First-principles data

PET-OMAD-S (machine-learned potential) run on AgZnGaS3 [Cm] (remark: without LO-TO splitting) finished: highest phonon wavenumber at q = 0 (without LO–TO splitting) = 377 cm-1
HSE06 run on Ni3N [P6322], +2% equibiaxial strain in (10-10) finished: theoretical band gap = 0.00 eV
PBEsol run on Ru7Pb3 [C2/m] finished: theoretical band gap = 0.00 eV
AM05 run on Au6Al [R-3], at 5 GPa finished: near-Fermi-level density of states (DOS, window half-width ≈ 0.2 eV) = 0.316 states/eV per atom
PBEsol run on CoFe7 [Fm-3m] (remark: doubtful) finished: formation energy per atom = 0.06 eV/atom
HSE06 run on GaAl5SbAs5 [Pmm2], +1.5% shear strain between [100] and [010] (remark: doubtful) finished: average electron effective mass = 0.29 m₀
PBEsol+DMFT run on VCu7 [Fm-3m] finished: max. long-lived d moment (PM state) = 2.919 Bohr magnetons, max. d-shell μ_inst = 3.207 Bohr magnetons
PBEsol run on Sn6TeSe [Pmm2], +0.8% biaxial strain in the (010) plane finished: a-axis length = 4.358 Å, cell parameter along the b axis = 6.006 Å, c = 17.14 Å, crystallographic density Dx = 6.801 g/cm^3, mean nearest-neighbour (NN) spacing = 2.990 Å, smallest first-neighbour distance of tin = 2.938 Å
SevenNet-l3i5 (machine-learned potential) run on CuCo7 [P-6m2] finished: formation energy per atom = 0.05 eV/atom
HSE06 run on RbTlZn2P2 [P-3m1] finished: formation energy per atom = -0.29 eV/atom
PBEsol run on AuCu [Pm-3m] finished: V/N = 14.2 Å³/atom [expt.: AuCu (P4/mmm): volume 14.39 Å³/atom (diffraction)]
DD-r²SCANH run on CaB2F8 [P-3m1] finished: theoretical minimum direct band gap = 14.63 eV
HSE06+D3(BJ) run on C2MgN2Se2 [P21/c] finished: formation energy per atom = -0.03 eV/atom
HSE06+D3 run on C2H6Hg [P21/c], under +1.12% shear between [001] and [010] finished: theoretical minimum direct band gap = 5.349 eV, elastic strain energy = 0.012 meV/atom, τ = 0.058 GPa
r²SCAN run on WSe2 [P-6m2], under +3.6% shear between [11-20] and [1-100] (remark: doubtful) finished: average electron effective mass = 0.55 m₀
PET-MAD-S 1.6 (machine-learned potential) run on HgPb3S2SeTe [I4mm] finished: V/N = 29.3 Å³/atom
r²SCAN+D3(BJ) run on C4H10F4GeS2 [P21/c], at 3 GPa finished: V/N = 8.8 Å³/atom [expt.: C4H10F4GeS2 (P21/c) at ambient pressure: volume 10.28 Å³/atom (120 K, diffraction)]
r²SCAN+D3(BJ) run on C6F8O4 [P-1], uniaxial [100] strain of -1.5% (remark: doubtful) finished: average electron effective mass = 4.90 m₀
LDA run on ZrRuCoAl [F-43m] finished: near-Fermi-level density of states (DOS, window half-width ≈ 0.2 eV) = 0.175 states/eV per atom, average Fermi velocity = 3.612 10⁵ m/s
HSE06 run on C4H24Cl2N8NiO8S4 [P-1] finished: theoretical band gap = 4.90 eV
r²SCAN run on Co2NiIr2Al5 [P-1], C2/m configuration finished: V/N = 12.5 Å³/atom
optPBE-vdW run on BaTiRuO6 [P-31c] finished: near-Fermi-level density of states (DOS, window half-width ≈ 0.4 eV) = 0.389 states/eV per atom, spin polarization around the Fermi energy = 70.56 %, maximum spin magnetic moment on a single atom = 1.295 Bohr magnetons
r²SCAN+rVV10 run on Sc2ZrTiCo4 [P4/mmm] (remark: doubtful) finished: V/N = 15.0 Å³/atom
HSE06+D3(BJ) run on C7H5BrO2 [P21] (remark: doubtful: it includes the strain energy of another functional's geometry) finished: formation energy per atom = -0.21 eV/atom
mBEEF run on Ti2W2Co2NiPt [Cmmm], +0.5% equibiaxial strain in (001) finished: near-Fermi-level density of states (DOS, window half-width ≈ 0.2 eV) = 0.879 states/eV per atom
PBEsol run on Cu2GeSe3 [Fdd2], at 4 GPa finished: a-axis length = 7.709 Å, cell parameter along the b axis = 23.17 Å, c = 10.88 Å, crystallographic density Dx = 5.971 g/cm^3, mean nearest-neighbour (NN) spacing = 2.340 Å, smallest first-neighbour distance of selenium = 2.325 Å [expt.: Cu2GeSe3 (tetragonal) at ambient pressure: density 5.57 g/cm³ (300 K)]
DSH run on NaBa2O6At [Fm-3m] finished: theoretical band gap = 4.47 eV
DD-RSH-CAM run on BaMgSeSO8 [R3] finished: theoretical band gap = 9.22 eV
SevenNet-l3i5 (machine-learned potential) run on Ti3VB4 [Cm], uniaxial [100] strain of -0.75% finished: V/N = 10.1 Å³/atom
PBEsol run on Cr2PdS6 [P-31m], at 2 GPa finished: a-axis length = 5.792 Å, c = 4.888 Å, crystallographic density Dx = 4.710 g/cm^3, mean nearest-neighbour (NN) spacing = 2.320 Å, average of the 3 shortest interatomic distances from the S site = 2.339 Å
LDA run on KAg2SbCl6 [R3] finished: theoretical band gap = 2.74 eV
PBEsol run on Fe4CoPd2Ni [I4/mmm], +1.2% equibiaxial strain in (001) finished: magnetization M = 1.74 μ_B/atom